With r²SCAN, we obtain for the (0001) Ru3Cr surface [P6_3/mmc] (thickness t = 4.2 Å) a surface formation energy of 2.50 J m-2.

Calculations on the (110) IrRuO4 surface [I4_1md] (thickness t = 4.5 Å) with GGA-PBEsol yield a work function of 5.73 eV.

Calculations on a neutral Pt-on-Cu antisite defect (PtCu) (next to 8 Cu, 1 Ni and 3 Pt) in Cu6NiPt [C2/m] (32 atoms per supercell, pure elements as reference) with PET-OMat-S (machine-learned potential) yield a ΔEf of -0.04 eV.

Calculations on an Au substitutional on Cu (AuCu) (next to 4 Cr and 8 Pt) in Cu3Pt4Cr [C2/m] (substitution level 1/12) with GGA-PBEsol (remark: doubtful: the average over energy may be far from the value at the Fermi level itself, and can even change the other way) yield a spin polarisation near the Fermi level of 27.77 %.

With GGA-PBEsol, we obtain for the neutral Ti self-interstitial (Ti_i) in Zr2Ti4C5 [R-3m] (33 atoms per supercell, pure elements as reference) a ΔEf of 1.47 eV.

Calculations on a Ta substitutional on Ti (TaTi) in CuMoTi [P4/nmm] (substitution level 1/8) with r²SCAN yield a unit cell dimension a of 3.144 Å, a c-axis length of 8.839 Å, a ⟨dNN⟩ (dopant site, 9-fold coordination) of 2.701 Å and a ΔV_atom/V_atom of 0.628 %.

With SevenNet-0 (machine-learned potential), we obtain for the (100) LaBS3 surface [P2_1/m] (thickness t = 20.1 Å) a surface formation energy of 0.21 J m-2.

Calculations on SrCO3 [Ama2] with HISS yield an electron band mass of 0.74 m0.

Calculations on a Zr substitutional on Hf (ZrHf) (11-fold site) in Hf2Ge [P-62m] (substitution level 1/18) with vdW-DF-cx (remark: doubtful: it includes the strain energy of another functional's geometry) yield a substitution energy E_sub of -0.27 eV.

Calculations on WVTi [P4/nmm] with r²SCAN yield an average DOS within approximately ±0.2 eV of the Fermi level of 1.389 states/eV per atom.

Calculations on Ir5TaHf2 [Pbam] with SevenNet-0 (machine-learned potential) yield a bulk modulus B of 261 GPa.

With r2SCAN+D3(BJ), we obtain for an In substitutional on Sn (InSn) in SnZrHf2Se8 [P3m1] (substitution level 1/4) a substitution energy E_sub of 0.30 eV.

Calculations on Al2Pt2Co3Ti3 [C2/m] with PET-OMat-S (machine-learned potential) yield a ΔEf of -0.66 eV atom⁻¹.

With r²SCAN, we obtain for W31Li [Fm-3m] an average DOS within approximately ±0.4 eV of the Fermi level of 0.399 states/eV per atom.

With TM, we obtain for a 2D form of Sn3TaS2Se6 [P2/m] (1 ML) (remark: doubtful) a work function of 5.32 eV.

Calculations on the neutral B self-interstitial (B_i) in r-BN [R3m] (50 atoms per supercell) with r²SCAN yield a calculated maximum gap around the Fermi energy of 1.143 eV and a calculated highest occupied to lowest unoccupied eigenvalue gap of 0.979 eV. In experiments on undoped BN (3-layer polytype, R3m), the optical gap is 5.95 eV (8 K, micro-photoluminescence).

With r²SCAN, we obtain for a neutral Sn monovacancy (VSn) in Sn2CaSb [P4/mmm] (32 atoms per supercell) an average DOS within approximately ±0.4 eV of the Fermi level of 0.469 states/eV per atom.

Calculations on the (001) surface of OsSbTe [P21/c] (9.2 Å film) with LDA yield a work function of 4.88 eV.

Calculations on a Ge substitutional on As (GeAs) in ordered Ba0.5Ca0.5As [P-6m2] (substitution level 1/16) with GGA-PBEsol (remark: doubtful: the moment doesn't fit the electron count, so bands are partly filled on this k-mesh) yield a net μ_spin per cell of 0.889 μ_B and a largest atomic spin magnetic moment of 0.148 μ_B.

Calculations on the (010) surface of Ba2Al [C2/m] (9.1 Å film) with GGA-PBEsol yield an average DOS within approximately ±0.2 eV of the Fermi level of 1.127 states/eV per atom.

With HSE, we obtain for MgLa2HfO6 [R-3] an electron band mass of 1.51 m0.

With HSE, we obtain for the (0001) Al4Ni2Co surface [R-3m] (thickness t = 6.5 Å) (remark: doubtful: it includes the strain energy of another functional's geometry) a surface formation energy of 1.83 J m-2.

Calculations on the (101) Ga3PtRu2 surface [P4/mmm] (thickness t = 8.6 Å) with v2-sregTM yield an average DOS within approximately ±0.2 eV of the Fermi level of 0.553 states/eV per atom.

With r2SCAN+D3(BJ), we obtain for Sn2VSe6 [C2/m] a unit cell dimension a of 19.77 Å, a b lattice parameter of 3.705 Å, a c-axis length of 5.943 Å, a crystallographic density Dx of 5.816 g cm⁻³, a mean nearest-neighbour (NN) spacing of 2.610 Å and an angle β between the conventional lattice vectors a and c of 90.26 °.